DFT results

PBEsol run on trigonal In4BSc3N8 (P3m1) finished: formation energy = -0.6 eV per atom
PBEsol run on RuCoNiSi6 (Imm2), +4.5% shear strain between [100] and [001] finished: computed band gap = 0.0 eV
rVV10 run on trigonal SnPBr (P3m1) finished: hole mass (harmonic mean over directions) = 0.505 m_e
PBE run on rhombohedral Ta3Mn3Al2 (R3m) (remark: doubtful) finished: density = 10.84 g/cm³, mean distance to the nearest neighbour = 2.589 Å, lattice constant a = 4.333 Å, lattice constant c = 21.53 Å, mean distance from the Ta site to its 8 nearest neighbours = 2.691 Å
PBE run on orthorhombic ZrTa2TiSi4 (Pmm2), uniaxial strain ∥ [010]: -0.75% finished: lattice constant a = 3.661 Å, lattice constant b = 7.573 Å, lattice constant c = 4.665 Å, density = 7.874 g/cm³, mean distance to the nearest neighbour = 2.628 Å, shortest distance from Zr to its first shell of neighbours = 2.669 Å
PET-OMat-S (machine-learned potential) run on tetragonal TaAl (P4/mmm), +2% strain along the [001] axis, no transverse cell relaxation (remark: without LO-TO splitting) finished: highest zone-center phonon frequency = 268 cm⁻¹
mBJ run on LuGa3O6 (Cm) finished: mean electron effective mass = 0.42 electron masses
PBEsol run on monoclinic SiGe (Cm) finished: volume = 21 Å³ per atom
PET-OMat-S (machine-learned potential) run on Na4PtPdC4 (P-3m1) finished: lowest optical phonon at the zone centre (negative if imaginary) = 42.03 cm⁻¹
PBEsol run on D019 Ti3Sn (P63/mmc) finished: volume = 17 Å³ per atom
SevenNet-l3i5 (machine-learned potential) run on trigonal HfMoN (P3m1) finished: shear modulus (Hill average) = 77.01 GPa, Young's modulus (Hill average) = 211.6 GPa, elastic constant C11 = 390.5 GPa, elastic constant C12 = 206.1 GPa, elastic constant C13 = 243.3 GPa, elastic constant C33 = 350.4 GPa
LDA run on rhombohedral Ga2TeSe (R3m), -3.6% biaxial strain in (0001), no Poisson relaxation finished: energy relative to the unstrained cell = 26.47 meV/atom, mean in-plane stress, positive in tension = -4.839 GPa
mBJ run on orthorhombic In4PAs3 (Amm2) finished: computed smallest direct gap = 0.793 eV
PBE run on orthorhombic WVO4 (Cmmm), uniaxial strain ∥ [010]: +1% finished: computed band gap = 0.0 eV
PBEsol run on rhombohedral AgInTe2 (R3m), (11-20) plane strained biaxially by -2.4% finished: lattice constant c = 18.88 Å, density = 7.592 g/cm³, mean distance to the nearest neighbour = 2.825 Å, shortest distance from Te to its first shell of neighbours = 2.759 Å, longest distance from Te to its first shell of neighbours = 2.981 Å, strain normal to the (11-20) plane = 3.180 % [observed: unstrained AgInTe2 (chalcopyrite, I-42d): density 6.12 g/cm³ (X-ray)]
PBEsol run on ZrTiS2Se2 (Pm) (remark: doubtful: it includes the strain energy of another functional's geometry) finished: formation energy = -1.3 eV per atom
HSE06@PBE run on rhombohedral InGaO3 (R3c) finished: computed smallest direct gap = 3.346 eV [observed: InGaO3 (β-Ga2O3 type, C2/m): band gap 3.3 eV (approximate)]
HSE06@PBE run on tetragonal BaPbZr2O6 (P4/mmm) finished: computed band gap = 4.8 eV
PBE run on trigonal ScCu2GaO4 (P-3m1), (0001) plane strained biaxially by +3% finished: lattice constant a = 3.228 Å, lattice constant c = 11.33 Å, density = 4.965 g/cm³, mean distance to the nearest neighbour = 1.910 Å, shortest distance from Ga to its first shell of neighbours = 2.091 Å, longest distance from Ga to its first shell of neighbours = 2.091 Å
PET-MAD-S 1.6 (machine-learned potential) run on rhombohedral ZrSiC2 (R3m) finished: lowest optical phonon at the zone centre (negative if imaginary) = 159.1 cm⁻¹
PBE+D3(BJ) run on trigonal Te (P3121), (0001) plane strained biaxially by +1.5% finished: strain normal to the (0001) plane = -1.143 %
optB88-vdW run on cubic Cs3Sr (Pm-3m) finished: density of states within about 0.2 eV of the Fermi level = 1.250 states/eV per atom, mean Fermi velocity = 3.032 10⁵ m/s, shear modulus (Hill average) = 1.45 GPa, Young's modulus (Hill average) = 3.86 GPa, elastic constant C11 = 4.49 GPa, elastic constant C12 = 3.37 GPa
r²SCAN run on rhombohedral CdZn2Al2O6 (R3m) (remark: doubtful: it includes the strain energy of another functional's geometry) finished: formation energy = -2.2 eV per atom
r2SCAN+D3(BJ) run on monoclinic AlNbAs2Cl2 (P2/m) finished: formation energy = -0.6 eV per atom
RPBE run on n = 2 Ruddlesden–Popper Sr3Ti2O7 finished: mean electron effective mass = 0.60 electron masses
PBEsol run on orthorhombic Au2PbP2 (Cmcm), (001) plane strained biaxially by -0.75% finished: volume = 20 Å³ per atom [observed: unstrained Au2PbP2 (Cmcm): volume 20.64 Å³/atom (diffraction)]
B3LYP run on TaVO5 (I4mm), on the lattice of TaNbO5 finished: computed smallest direct gap = 1.524 eV
HSE06@PBE run on PtPdSe4 (P21/c), -1% biaxial strain in the (010) plane finished: computed band gap = 0.7 eV
MACE-MPA-0 (machine-learned potential) run on CoAg2Cu (P2/m) finished: formation energy = 0.3 eV per atom
PBEsol run on orthorhombic In2AlP2Sb (Imm2) finished: volume = 26 Å³ per atom
r²SCAN run on theta-Ga2Cu finished: density of states within about 0.2 eV of the Fermi level = 0.295 states/eV per atom, mean Fermi velocity = 11.43 10⁵ m/s
r²SCAN run on ZrHg3 (Pm-3m) finished: density of states within about 0.2 eV of the Fermi level = 0.829 states/eV per atom, mean Fermi velocity = 3.974 10⁵ m/s